In3GaS6 (R3, rhombohedral), uniaxial strain ε = -0.75% along [11-20] by DFT (PBE) → lattice constant a 6.559 Å, lattice constant c 17.63 Å, density 4.626 g/cm³, mean distance to the nearest neighbour 2.519 Å, shortest distance from Ga to its first shell of neighbours 2.438 Å, longest distance from Ga to its first shell of neighbours 2.596 Å
NiAuSn8 (C222, orthorhombic) by DFT (PBEsol) → lowest optical phonon at the zone centre (negative if imaginary) 42.27 cm⁻¹
BeHg3Zn2Se6 (Cm, monoclinic), using the BeHg3Zn2S6 cell parameters by r2SCAN meta-GGA (remark: doubtful: a control may not isolate what it is meant to, or may not be quite as described) → electron effective mass 0.11 electron masses
hexagonal-diamond germanium (P6_3/mmc, hexagonal), sheared by +1.5% between the [1-100] and [0001] axes by PET-OMAD-S (machine-learned potential) → lowest optical phonon at the zone centre (negative if imaginary) 56.72 cm⁻¹
TiVO4 (P-42_1m, tetragonal), uniaxial strain ε = -3% along [110] by DFT (PBEsol) → magnetic moment 0.17 μB per atom
Hf3S3Te2Se (P31m), +2% uniaxial strain along [11-20], other dimensions held by PBE+D3(BJ) → computed band gap 0.00 eV
FeSe (iron selenide) (P6_3mc, hexagonal) by DFT-LDA → density of states within about 0.2 eV of the Fermi level 0.858 states/eV per atom, mean Fermi velocity 2.602 10⁵ m/s, spin polarisation near the Fermi level -19.99 %, largest spin moment on one atom 1.207 μB
B2 CoGa (Pm-3m) by revPBE → volume 12.3 Å³ per atom; vs experiment: volume = 11.98 Å³/atom (diffraction)
Pb3SnS2Se2 (Pmmm, orthorhombic), uniaxial strain ε = -1% along [100] by DFT (PBE) → lattice constant a 4.261 Å, lattice constant b 6.074 Å, lattice constant c 8.660 Å, density 7.130 g/cm³, mean distance to the nearest neighbour 3.020 Å, shortest distance from Pb to its first shell of neighbours 3.030 Å
Ag2S (Pn-3m) by r2SCAN+D3(BJ) → computed band gap 1.92 eV; vs experiment: Ag2S (α, monoclinic): band gap = 1.0 eV (298 K, approximate value)
sulvanite copper niobium selenide by HSE06 hybrid DFT → computed band gap 2.19 eV; vs experiment: band gap = 2.17 eV (powder, diffuse reflectance edge)
Sr2HfZrO6 (P4/mmm), on the lattice of Ba2HfZrO6 by DFT (PBEsol) → mean distance to the nearest neighbour 2.248 Å, mean distance from the Sr site to its 12 nearest neighbours 2.945 Å